Simulation summary

Formula, Symmetry, System, expt., Functional, Remark, Result
GaAl4P2As3, Imm2, "(100) surface, d_slab = 7.9 Å", -, PBEsol, -, calculated band gap Eg 1.1 eV
Ti3VO8, P2/m, "nitrogen-for-oxygen substitution (site 4 of 4), site fraction 1/32", -, PBEsol, -, substitution energy E_sub 3.7 eV
WMo2Ru3, P-6m2, "neutral Mo vacancy, 54-atom cell", -, r²SCAN, -, average outward breathing displacement of the defect's nearest neighbours -0.047 angstrom; maximum host-atom displacement 0.094 angstrom
Mn2NiO8, P-3, "atomically thin sheet, 1-layer slab", -, HSE06, -, magnetization M 0.2 Bohr magnetons per atom
MnFeCo2, I-4m2, -, -, r²SCAN, doubtful: it includes the strain energy of another functional's geometry, enthalpy of formation 0.2 eV per atom
VCr2Mn3, P4/mmm, "(110) surface, d_slab = 9.9 Å", -, r2SCAN+rVV10, -, specific surface energy 3.6 J/m²
BaYCuSe3, P21/m, -, -, HISS, doubtful, mh* (harmonic average over directions) 0.728 m₀
LaGa2Ge2, P-3m1, "(11-20) surface, d_slab = 8.8 Å", -, PBEsol, -, specific surface energy 0.9 J/m²
Ca2Cu2AsSb, P-6m2, "(11-20) surface, d_slab = 4.3 Å", -, MACE-MPA-0 (machine-learned potential), -, specific surface energy 0.8 J/m²
A-site-ordered spinel CuGaCr4S8, -, -, "ordered moment = 2.47 μB (for Cr, 2 K, powder neutron diffraction)", r2SCAN+rVV10, not the ground state, largest on-site spin moment 2.884 μB
Pt7PdGe3Si5, Pm, "neutral silicon vacancy (site 3 of 5), 32-atom simulation cell", -, HSE06, -, density of states N(E) averaged over approximately EF ± 0.4 eV 0.184 states/eV per atom
BiSb5Te8, Immm, -, -, AM05, doubtful: it includes the strain energy of another functional's geometry, excess enthalpy over a mechanical mixture of Cmmm Bi3Te4 and Cmmm Sb3Te4 -3.749 meV atom⁻¹
PtNiSb4, P2/m, -, -, AM05, -, density of states N(E) averaged over approximately EF ± 0.4 eV 0.372 states/eV per atom
NbSi26C27, F-43m, -, -, r2SCAN0, -, calculated max. energy gap near EF 2.632 eV; calculated electronic gap between occupied and empty levels 0.000 eV
LaYAuZn, F-43m, -, -, r²SCAN, -, cell parameter a 7.364 angstrom
Zr3Pt2PdAlIn2, Amm2, -, -, MACE-MPA-0 (machine-learned potential), -, volume per atom 19 Å3/atom
YbPb3, Pm-3m, "(111) surface, d_slab = 5.6 Å", -, PBEsol, -, WF 3.6 eV
In7GaSe6S2, P1, "neutral indium vacancy (site 5 of 7), relative to the pure elements, supercell of 32 atoms", -, HSE06+D3(BJ), doubtful: it includes the strain energy of another functional's geometry, ΔEf 3.0 eV
Mg3Cd4ZnO8, Pmm2, "neutral cadmium vacancy (site 2 of 3), 32-atom simulation cell", -, HSE06, -, calculated max. energy gap near EF 1.194 eV; calculated electronic gap between occupied and empty levels 0.000 eV; net spin magnetization integrated over the cell 2 μB; largest on-site spin moment 0.320 μB
rock-salt CdSe, -, -, -, AM05, -, density of states N(E) averaged over approximately EF ± 0.4 eV 0.335 states/eV per atom
wurtzite-stannite Ag2HgSnSe4, -, "bismuth-for-silver substitution, site fraction 1/8", -, r²SCAN, doubtful, substitution energy E_sub 0.9 eV
HfTa3C3, R3m, "niobium-for-tantalum substitution (site 3 of 3), site fraction 1/12", -, BEEF-vdW, doubtful: it includes the strain energy of another functional's geometry, substitution energy E_sub 0.1 eV
CaGeO3 wollastonite, -, -, "formation enthalpy = -1280 kJ/mol (298 K, thermochemical tables)", PBEsol, -, enthalpy of formation -2.4 eV per atom
FeCo3Ni3, P6_3/m, -, -, HSE06, "doubtful: the cells may be in different spin or electronic states, so their differences needn't come from the stated change", density of states N(E) averaged over approximately EF ± 0.4 eV 0.435 states/eV per atom; spin polarization around the Fermi energy -51.95 %; largest on-site spin moment 3.268 μB
SnGeSiO6, P312, "(11-20) surface, d_slab = 4.8 Å", -, r²SCAN, -, specific surface energy 1.5 J/m²
CsCuTiSe3, P2_1/m, -, -, r²SCAN, doubtful: the gap is so narrow that the bands may be inverted, CBM effective mass 1.07 m₀
L12 Pt3Ag, Pm-3m, "Fe substituting for Pt, 1 in 24", -, r²SCAN, -, cell parameter a 3.967 angstrom; mean dopant-site bond length (CN = 12) 2.770 angstrom; relative change in mean atomic volume -0.337 %
Ba2CaRuO6, Fm-3m, "(110) surface, d_slab = 11.7 Å", -, MACE-MPA-0 (machine-learned potential), not the ground state, specific surface energy 0.9 J/m²
MoB, -, "(100) film, about 8 Å thick", -, PBEsol, -, WF 4.4 eV
Sr3Sc4O9, R3, "lead-for-scandium substitution (site 2 of 4), site fraction 1/8", -, HSE06, -, calculated max. energy gap near EF 1.933 eV; calculated electronic gap between occupied and empty levels 0.711 eV; net spin magnetization integrated over the cell 1 μB; largest on-site spin moment 0.184 μB
BaAu2AlSn, P4/nmm, "neutral tin antisite on the gold site (4-fold site), relative to the pure elements, supercell of 30 atoms", -, optB88-vdW, doubtful: it includes the strain energy of another functional's geometry, ΔEf 1.0 eV
Sc2PdSi2, P4/mbm, "(100) surface, d_slab = 6.3 Å", -, r²SCAN, -, density of states N(E) averaged over approximately EF ± 0.2 eV 0.696 states/eV per atom